With PBE+D3(BJ), we obtain for Ag1 Ga1 Se1 Te1 (space group R3m) a volume of 24.8 Å³ per atom.

Calculations on LiLaHfTiO6 (space group F-43m) with LAK yield a volume of 12.7 Å³ per atom.

Calculations on Mg3CdZn4O8 (space group Pm) (-1.2% biaxial strain in the (001) plane) with SevenNet-0 (machine-learned potential) yield a volume of 12.7 Å³ per atom.

With GGA-PBE, we obtain for InAl2N3 (space group P3m1) (+1% uniaxial strain along [11-20]) a volume of 12.4 Å³ per atom.

Calculations on Zr2NbV2Re (space group C2/m) (-1.5% biaxial strain in the (010) plane) with PET-MAD-S 1.6 (machine-learned potential) yield a volume of 17.5 Å³ per atom.

Calculations on Ge4 Mo1 Ti1 (space group P2/c) with MACE-MPA-0 (machine-learned potential) yield a volume of 15.8 Å³ per atom.

With LDA, we obtain for TiSnSi2O8 (space group C2) (remark: doubtful: the cells may differ in a second way, such as a distortion that only some of them made, so their differences needn't come from the stated change) a volume of 18.5 Å³ per atom.

Calculations on BaSrZrTiO6 (space group Pmm2) (+0.75% uniaxial strain along [001]) with GGA-PBE yield a volume of 14.0 Å³ per atom.

With MACE-MPA-0 (machine-learned potential), we obtain for rock-salt yttrium bismuthide (space group Fm3̄m) a volume of 32.0 Å³ per atom.

Calculations on bridgmanite (MgSiO3) (space group Pnma) with rigid-ion Morse (force field) yield a volume of 8.7 Å³ per atom. Measurements on it find a volume of 8.12 Å³/atom (diffraction).

With MACE-MPA-0 (machine-learned potential), we obtain for Ba1 Ca1 O6 Zr2 (space group Amm2) a volume of 15.1 Å³ per atom.

Calculations on Cd1 Mg1 Mn1 O3 (space group P3m1) with GGA-PBEsol yield a volume of 13.7 Å³ per atom.

Calculations on γ-cuprous bromide with optB86b-vdW yield a volume of 22.7 Å³ per atom. In the lab, it shows a volume of 23.03 Å³/atom (diffraction).

Calculations on Be2 Mg1 P2 (space group P3̄m1) with WC yield a volume of 14.1 Å³ per atom.

With MACE-MPA-0 (machine-learned potential), we obtain for silicon dioxide (SiO₂) (space group P1) a volume of 17.5 Å³ per atom. When it is measured, the volume is 14.74 Å³/atom (diffraction).

With GFN1-xTB (tight binding), we obtain for w-boron nitride a volume of 5.9 Å³ per atom. In the lab, BN (F-43m) shows a volume of 5.91 Å³/atom (diffraction).

Calculations on Mn3 O16 P4 V1 (space group Pm) with PBE+U yield a volume of 12.2 Å³ per atom.

With MACE-MPA-0 (machine-learned potential), we obtain for Hf1 La2 N2 Se2 (space group P6̄m2) a volume of 21.3 Å³ per atom.

Calculations on Ga2PAs (space group Ima2) with PET-OMAD-S (machine-learned potential) yield a volume of 21.4 Å³ per atom.

With MACE-MPA-0 (machine-learned potential), we obtain for Au4 Pb1 Sb4 Si1 (space group Amm2) a volume of 26.5 Å³ per atom.

Calculations on Al1 Bi3 O6 (space group R3) with GGA-PBE yield a volume of 14.7 Å³ per atom.

Calculations on Ba6 O2 Sn1 Zr1 (space group P4/mmm) with SevenNet-0 (machine-learned potential) yield a volume of 34.7 Å³ per atom.

Calculations on C6 Ta5 Ti1 (space group Cmmm) (uniaxial strain ε = -0.75% along [100]) with GGA-PBEsol yield a volume of 10.7 Å³ per atom.

Calculations on Hg4 S1 Se1 Te2 (space group Aem2) with GGA-PBEsol yield a volume of 30.7 Å³ per atom.

With r²SCAN, we obtain for SrAlSi (space group P-6m2) a volume of 24.9 Å³ per atom.

Calculations on Pd3Sn (space group Pmmn) (+0.8% biaxial strain in the (100) plane) with PET-OMat-S (machine-learned potential) yield a volume of 16.6 Å³ per atom. In the lab, unstrained Pd3Sn (Pm-3m) shows a volume of 15.71 Å³/atom (diffraction).

Calculations on La2SnN2S2 (space group P-6m2) (at 2 GPa) with PET-OMAD-S (machine-learned potential) yield a volume of 19.7 Å³ per atom.

With PET-OMAD-S+D3(BJ) (machine-learned potential), we obtain for demicheleite-(I) (bismuth sulfide iodide) (uniaxial strain ε = +3% along [010]) a volume of 27.2 Å³ per atom. When unstrained BiSI (Pnma) is measured, the volume is 29.62 Å³/atom (diffraction).

With PET-MAD-S 1.6 (machine-learned potential), we obtain for NaScW2O8 (space group I-4) a volume of 11.7 Å³ per atom.

Calculations on Ge1 Hf2 Sn1 (space group P3m1) with GGA-PBE yield a volume of 26.0 Å³ per atom.

Calculations on Ir1 Pt1 Ta1 W1 (space group Pmm2) (at 12 GPa) with GGA-PBEsol yield a volume of 14.7 Å³ per atom.

With GGA-PBEsol, we obtain for Hf3ScTi4Si8 (space group Pm) a volume of 15.7 Å³ per atom.